Simulation summary

hybrid DFT (HSE06) predicts that LaSbF₆ [Amm2, No. 38] has a theoretical min. direct gap of 6.13 eV.
hybrid DFT (HSE06) predicts that LiCuZrS₃ [Cmcm, No. 63] has a theoretical min. direct gap of 1.31 eV.
hybrid DFT (HSE06) predicts that PbHgP₂Se₆ [P1̄, No. 2] has a theoretical min. direct gap of 2.25 eV.
Measurements on AgSbS2 (miargyrite, monoclinic, Cc) find a band gap of 1.72 eV (powder, diffuse reflectance spectroscopy). r2SCAN+rVV10 predicts that AgSbS2 [P21/m] has a theoretical min. direct gap of 1.10 eV.
hybrid DFT (HSE06) gives MgHg₂ZnS₄ [P222₁, No. 17] a theoretical min. direct gap of 1.60 eV.
DFT (r2SCAN) gives BaTaO₃Br [Cmc2₁, No. 36] a theoretical min. direct gap of 3.40 eV.
hybrid DFT (HSE06) gives SrMgGe [Pnma, No. 62] a theoretical min. direct gap of 0.39 eV.
hybrid DFT (HSE06) predicts that W₂Sb₃O₉(BO₃) [P1, No. 1] has a theoretical min. direct gap of 3.42 eV.
HSE06+D3 predicts that Na₂(NH₂)Br [Cmm2, No. 35] has a theoretical min. direct gap of 4.10 eV, a density of 2.70 g/cm3 and a decomposition energy (negative if stable) of 38 meV/atom.
hybrid DFT (HSE06) gives NO2Cl [P21] a theoretical min. direct gap of 4.79 eV.
hybrid DFT (HSE06) gives AcBiO2Se [Amm2] a theoretical min. direct gap of 2.32 eV.
hybrid DFT (HSE06) gives MnCl₃ (manganic chloride) [R3̄c, No. 167] a theoretical min. direct gap of 0.37 eV.